DFT results

Formula  Space group  System  Method  Remark  Result  observed
La1 Ni2 Zn3  #191  -  r2SCAN  -  shear modulus 41 GPa; Young's modulus 108 GPa  -
Fe1 N4 V3  #194  -  r2SCAN  -  bulk modulus 286 GPa  -
K1 S2 Tb1  #166  -  B3LYP  4f levels left out  theoretical least direct gap 4.40 eV  -
Pd1 Sn3 Zr5  #193  -  r2SCAN  -  shear modulus 60 GPa; Young's modulus 154 GPa  -
Al2 O4 Sn1  #40  N atom occupying an O lattice site (NO)  the study of a defect in HSE06 (with r2SCAN's lattice and size correction)  -  defect's donor level by HSE06, below the conduction-band bottom 3.72 eV; defect's acceptor level by HSE06, above the valence-band top 1.32 eV; defect's deepest level by HSE06, from the nearer band edge 1.32 eV  -
InGeSiAs  Cc  -  HSE06  -  theoretical least direct gap 1.09 eV  -
Al3 Au1 La1  #107  -  r2SCAN  -  theoretical band gap 0.00 eV  band gap 0 eV (a metal, no gap)
Hf3N2  R3m  (01-15) surface  r2SCAN  -  surface energy 1.87 J/m²  -